| formula | symmetry | case | theory | volume [Å³ per atom] | observed |
|---|---|---|---|---|---|
| BiNaSe2 | Fd-3m, No. 227 | - | r²SCAN+rVV10 | 26.3 | - |
| Ba4RuZn | F-43m | no spin | r2SCAN | 36.4 | - |
| Ca3PbS4 | I-43m | - | r2SCAN | 24.1 | - |
| KXe34F | P-6m2, No. 187 | - | rev-vdW-DF2 | 56.2 | - |
| MgZnAlO2(BO3) | Pbam | - | r2SCAN | 9.0 | - |
| Hf6O | R-3, No. 148 | - | r2SCAN | 19.4 | - |
| Mo3InTe3 | P63/m, No. 176 | - | r²SCAN+rVV10 | 25.3 | - |
| Ti8O13 | R-3, No. 148 | - | r²SCAN+U | 12.1 | - |
| Zr3Sc7Rb3S15 | Cm, No. 8 | - | r2SCAN | 23.5 | - |
| Ga7In6CuAg14O28 | P-3, No. 147 | - | r²SCANh | 13.0 | - |
| Cu11S9 | R3m, No. 160 | - | r2SCAN | 16.3 | - |
| MoGaSi | Fdd2 | - | r2SCAN | 14.3 | - |
| Al4Au7S10 | Ibam, No. 72 | - | r2SCAN | 22.6 | - |
| ordered CdTe0.25Se0.75 | P-43m, No. 215 | - | HSE06+D3 | 29.1 | - |
| AlZnPt6 | P4/mmm, No. 123 | - | r2SCAN | 14.7 | - |
| SmOI (samarium oxyiodide) | P4/nmm, No. 129 | - | r2SCAN | 25.8 | - |
| YCsS2 | R-3m, No. 166 | - | r²SCAN+rVV10 | 28.7 | - |
| BiBO3 (bismuth orthoborate) | R-3c, No. 167 | - | r2SCAN | 13.0 | BiBO3 (P21/c): volume = 13.07 Å³/atom (diffraction) |
| SnCu2Cs2S4 | Fddd, No. 70 | - | r²SCAN+rVV10 | 28.4 | - |
| Al3MnTiZr | P63mc, No. 186 | - | r2SCAN | 16.6 | - |
| In2TeO5 | Pnma, No. 62 | - | r2SCAN | 12.8 | - |
| CaSr2Li2Na2Si2N6 | Cm, No. 8 | - | HSEsol | 13.2 | - |
| Zr3ScCsN5 | R3m, No. 160 | - | r²SCAN+rVV10 | 13.9 | - |
| CuP15 | P21, No. 4 | - | HSEsol | 22.6 | - |